Simulation summary

Formula, Space group, Theory, Result, experimental value
In3Lu5, P6_3/mcm, DFT-PBEsol, length of lattice vector a 8.746 angstrom; unit-cell parameter c 6.271 angstrom, -
hambergite (BBe2HO4), -, revPBE, length of lattice vector a 4.489 angstrom; lattice constant b 10.076 angstrom; unit-cell parameter c 12.458 angstrom, "a = 4.436, b = 9.654, c = 12.347 Å (diffraction, on the paper's own axes)"
Ru2Si2U, I4/mmm, rev-vdW-DF2, length of lattice vector a 4.136 angstrom; unit-cell parameter c 9.516 angstrom, "a = 4.129, c = 9.575 Å (diffraction)"
CuP2, P21/c, DFT-PBEsol, length of lattice vector a 5.737 angstrom; lattice constant b 4.760 angstrom; unit-cell parameter c 7.432 angstrom; beta 112.79 °, "a = 5.8, b = 4.806, c = 7.526 Å (X-ray diffraction, on the paper's own axes)"